Computed values

* NiFeMn2 [No. 25]: r2SCAN-L volume per atom 10.4 A^3/atom
* Ti6O [No. 162]: PET-OMAD-S (machine-learned potential) volume per atom 14.8 A^3/atom; vs measured: volume = 15.43 Å³/atom (diffraction)
* AlMgCu6 [No. 225]: WC volume per atom 12.5 A^3/atom
* RbLiSe [P4/nmm]: SCAN volume per atom 26.4 A^3/atom